First-principles data

At the DFT (PBEsol) level, orthorhombic ordered Ba$_{0.5}$Sr$_{1.5}$Pb$_{2}$Bi$_{2}$S in Amm2, orthorhombic shows an average volume per atom of 35.8 Å3/atom.
According to SevenNet-0 (machine-learned potential), trigonal AlGa$_{2}$NAs$_{2}$ in P3m1, trigonal has an average volume per atom of 19.6 Å3/atom.
According to DFT (PBEsol), tetragonal ordered Ge$_{0.5}$Si$_{0.5}$O$_{2}$ in I4$_{1}$md, tetragonal ((001) in-plane biaxial strain of +1.5%) has an average volume per atom of 8.8 Å3/atom.
At the SevenNet-0 (machine-learned potential) level, SrCd2F6 in C2/m shows an average volume per atom of 18.1 Å3/atom.
According to DFT-LDA, cubic Rh$_{3}$Cr in Pm$\bar{3}$m, cubic (magnetic configuration: parallel) has an average volume per atom of 12.7 Å3/atom.
In the lab, SnSe (Fm-3m) shows a volume of 27.27 Å³/atom (diffraction). At the DFT-LDA level, hexagonal SnSe (tin monoselenide) in P6$_{3}$/mmc, hexagonal shows an average volume per atom of 26.6 Å3/atom.
At the r2SCAN meta-GGA level, orthorhombic Sn$_{2}$PbCaTe$_{4}$ in Imma, orthorhombic (Imma chemical order, 46% hetero-pairs) shows an average volume per atom of 33.4 Å3/atom.
Experimentally, unstrained Mn2AlB2 (Cmmm) has a volume of 9.35 Å³/atom (diffraction). According to CHGNet 0.3.0 (machine-learned potential), manganese aluminum boride MAB phase in Cmmm, orthorhombic (-1% strain applied along the [001] axis) has an average volume per atom of 9.2 Å3/atom.